The (100) face of Nb$_{10}$V$_{14}$GaSn$_7$H$_2$ (space group No. 47) was studied in r2SCAN meta-GGA, where its surface energy equals 2.0 J/m².
Within r2SCAN meta-GGA, TiWN$_3$ (space group No. 148) (no spin) is found to have a density of 8.50 g/cm³, a cohesive energy of 6.32 eV/atom and a states at Fermi level of 0.509 per eV per atom.
Bi$_2$MnSnS$_6$ (space group No. 12) was studied in r2SCAN meta-GGA, where its magnetic moment equals 0.0 μB per atom.
Sr$_2$AlAsO$_6$ (space group No. 225) was studied in r2SCAN meta-GGA, where its density equals 5.77 g/cm³, its energy above competing phases equals 115 meV/atom and its cohesive energy equals 5.37 eV/atom.
TaFe$_4$ (space group No. 139) was studied in r2SCAN meta-GGA, where its magnetic moment equals 0.0 μB per atom.
Within r2SCAN meta-GGA, Ti$_3$B (space group No. 62) is found to have a density of 4.53 g/cm³, an energy above competing phases of 86 meV/atom, a cohesive energy of 5.42 eV/atom and a states at Fermi level of 0.25 per eV per atom.
Ru$_2$VO$_5$ (space group No. 2) was studied in r²SCAN+U, where its formation energy equals -1.5 eV per atom.
Within r2SCAN meta-GGA, ZnW2O5 (space group P1) is found to have a formation energy of -1.9 eV per atom.
GaAl$_3$O$_6$ (space group No. 141) was studied in r²SCAN+rVV10, where its formation energy equals -3.1 eV per atom.
manganese dioxide (space group No. 141) was studied in r²SCAN+U, where its shear modulus equals 100 GPa and its Young's modulus equals 255 GPa.
Ta8MnB18 (space group R-3m) was studied in r2SCAN meta-GGA, where its formation energy equals -0.7 eV per atom.
Cu$_2$PdGeO$_5$ (space group No. 10) was studied in r2SCAN meta-GGA (remark: the magnetic order is undecided), where its largest atomic moment equals 0.58 μB, its magnetisation equals 0.11 T, its size of the spin polarisation at Fermi level equals 4 % and its lead of parallel spins over the best other order equals -11 meV per magnetic atom.
Within r2SCAN meta-GGA, Ba2AgSbO5 (space group Cmcm) is found to have a density of 6.78 g/cm³ and a cohesive energy of 4.71 eV/atom.
BeTi$_2$O$_5$ (space group No. 63) was studied in HSE06 hybrid DFT, where its calculated band gap equals 4.2 eV.
Within r2SCAN meta-GGA, Hf$_2$VAu (space group No. 51) is found to have a magnetic moment of 0.0 μB per atom.
Ti$_2$MoMn (space group No. 225) was studied in r2SCAN meta-GGA, where its volume equals 15 Å³ per atom.
SiP2O7 (space group P63/m) was studied in r2SCAN meta-GGA, where its density equals 2.89 g/cm³, its energy above competing phases equals 6 meV/atom and its cohesive energy equals 5.63 eV/atom. In experiments on SiP2O7 (AIII, monoclinic, P21/c), the density is 3.046 g/cm³ (single crystal, X-ray density, X-ray diffraction).
FeGaAl (space group Cm) was studied in r2SCAN meta-GGA, where its largest atomic moment equals 1.98 μB, its magnetisation equals 0.00 T, its size of the spin polarisation at Fermi level equals 0.00 % and its lead of parallel spins over the best other order equals -6 meV per magnetic atom.
Within r2SCAN meta-GGA, Co$_3$Cu$_3$H$_2$ (space group No. 164) is found to have a shear modulus of 74 GPa and a Young's modulus of 194 GPa.
Within r²SCAN+U, SrNiHf2O6 (space group Pm) is found to have a volume of 13 Å³ per atom.
Within r²SCAN+rVV10, In$_2$MoO$_6$ (space group No. 13) is found to have a density of 6.40 g/cm³, an energy above competing phases of -4 meV/atom and a cohesive energy of 5.15 eV/atom.
Sc2Ge2SeF13 (space group P-1) was studied in HSE06 hybrid DFT, where its calculated least direct gap equals 3.04 eV and its calculated band gap with spin-orbit coupling equals 3.03 eV.
Within r2SCAN meta-GGA, molybdenum mononitride (space group No. 62) (no spin) is found to have a bulk modulus of 350 GPa. When MoN (hexagonal delta, P63mc) is measured, the bulk modulus is 335 GPa (powder, synchrotron XRD in diamond-anvil cell).
NbCrP$_3$ (space group No. 12) was studied in r²SCAN+rVV10, where its calculated band gap equals 0.0 eV.
Within r2SCAN meta-GGA, the (-112) surface of Ba6Bi2O11 (space group P1) (remark: may be polar) is found to have a surface energy of 0.8 J/m².
NbWS$_4$ (space group No. 187) was studied in r2SCAN meta-GGA, where its volume equals 20 Å³ per atom.
SrMg$_5$Ge$_3$ (space group No. 129) was studied in r2SCAN meta-GGA, where its magnetic moment equals 0.0 μB per atom.
NbO-type tungsten mononitride was studied in r2SCAN meta-GGA, where its density equals 14.29 g/cm³, its cohesive energy equals 6.86 eV/atom and its states at Fermi level equals 0.257 per eV per atom. In experiments on WN (phase not stated), the density is 15940 kg/m³, or 15.94 g/cm³.
Sn2NbTe6 (space group P2) (no spin) was studied in r²SCAN+rVV10, where its formation energy equals -0.3 eV per atom.
Ca$_2$Fe$_3$IrSi$_4$ (space group No. 1) was studied in r2SCAN meta-GGA, where its shear modulus equals 68 GPa and its Young's modulus equals 168 GPa.
YNi$_2$Pd$_4$ (space group No. 65) was studied in DFT (PBEsol), where its shear modulus equals 61 GPa and its Young's modulus equals 163 GPa.
NaGaCr$_2$O$_4$ (space group No. 156) was studied in r²SCAN+U, where its energy above competing phases equals 46 meV/atom.